SbAsTe3 (C2/m, #12) by BEEF-vdW => volume per atom 32.8 Å³ per atom
PtSi (C2/m) by DFT (PBEsol) => volume per atom 15.5 Å³ per atom [expt.: PtSi (Pnma): volume = 14.79 Å³/atom (diffraction)]
Ca4Pd3PtZn2 (C2, #5) by DFT (PBEsol) => volume per atom 20.6 Å³ per atom
Ga2BN3 (Imm2) by MACE-MPA-0 (machine-learned potential) => volume per atom 9.4 Å³ per atom
NaFeP (P4/nmm, #129), under an applied pressure of 1.5 GPa by vdW-DF-cx => volume per atom 15.6 Å³ per atom
CdMnAu2 (Fm-3m, #225) by TM => volume per atom 17.1 Å³ per atom
AuCuAgSn (Ama2, #40) by DFT (r2SCAN) => volume per atom 17.7 Å³ per atom
Y3RuSn3Ge2 (P-62m, #189), ε_[1-100] = -0.75%, uniaxial by DFT (PBEsol) => volume per atom 21.8 Å³ per atom
Mg2Ga (P-62m, #189) by DFT (r2SCAN) => volume per atom 19.5 Å³ per atom [expt.: Mg2Ga (P-62c): volume = 20.15 Å³/atom (diffraction)]
In3GaSe3S (Cm), -1% biaxial strain in the (100) plane by rev-vdW-DF2 => volume per atom 27.5 Å³ per atom
CuGaO2 (Fdd2, #43) by SevenNet-0 (machine-learned potential) => volume per atom 12.1 Å³ per atom [expt.: CuGaO2 (R-3m): volume = 11.32 Å³/atom (diffraction)]
Ir21B6Sn2 (Fm-3m, #225), under an applied pressure of 10 GPa by PET-MAD-S 1.6 (machine-learned potential) => volume per atom 12.6 Å³ per atom
KInF3 (R3, #146) by hybrid DFT (HSE06) => volume per atom 19.9 Å³ per atom
ordered Cd0.5Zn0.5Te (Pna21, #33), ε_[001] = -3.6%, uniaxial by bond-order (force field) => volume per atom 30.0 Å³ per atom
W3MoO12 (Pmm2), -0.5% biaxial strain in the (010) plane by DFT (r2SCAN) => volume per atom 14.0 Å³ per atom
LuFe2 (Fd-3m, #227) by PET-OMat-S (machine-learned potential) => volume per atom 15.1 Å³ per atom
NbFeIrNi (Pmmm) by PET-OMat-S (machine-learned potential) => volume per atom 13.6 Å³ per atom
CuNCO (R-3) by rev-vdW-DF2 => volume per atom 12.8 Å³ per atom
BiTe (Fm-3m, #225), (001) in-plane biaxial strain of -0.75% by DFT (PBEsol) => volume per atom 32.1 Å³ per atom [expt.: unstrained BiTe (Fm-3m): volume = 33.85 Å³/atom (diffraction)]
Sc5Co4In (P4/mmm, #123) by hybrid DFT (HSE06) (remark: doubtful) => volume per atom 17.7 Å³ per atom
In3AsS3 (P21/m, #11) by hybrid DFT (HSE06) => volume per atom 23.2 Å³ per atom
YRu (P63/mmc) by hybrid DFT (HSE06) => volume per atom 22.8 Å³ per atom
C2Cl16Si6 (P-1, #2), under an applied pressure of 3 GPa by r2SCAN+D3(BJ)-ATM => volume per atom 21.2 Å³ per atom
Ge9Sn (I-4), -0.8% biaxial strain in the (001) plane by GFN1-xTB (tight binding) => volume per atom 24.7 Å³ per atom
InZnI3 (C2/m, #12) by r2SCAN+rVV10 => volume per atom 38.2 Å³ per atom
ZrNbNi2Ge2 (Pmn21, #31) by DFT (PBEsol) => volume per atom 14.5 Å³ per atom
In2Ga2Te3O3 (Cm, #8) by r2SCAN+D3(BJ) => volume per atom 22.7 Å³ per atom
Pt5Ni4Au (P4/mmm, #123) by EAM (force field) => volume per atom 13.3 Å³ per atom
ordered Cd0.2Zn0.8S0.4Se0.6 (Imm2, #44), (100) in-plane biaxial strain of -2% by DFT (r2SCAN) => volume per atom 22.0 Å³ per atom
WFe2Ni (P4/mmm), +0.8% biaxial strain in the (001) plane by DFT-LDA (remark: doubtful) => volume per atom 11.1 Å³ per atom
Bi3SbTe6 (R-3m) by GFN1-xTB (tight binding) => volume per atom 30.1 Å³ per atom
Ta2Te3 (C2/m), -0.5% biaxial strain in the (001) plane by r2SCAN+D3(BJ) => volume per atom 26.1 Å³ per atom [expt.: unstrained Ta2Te3 (C2/m): volume = 25.83 Å³/atom (diffraction)]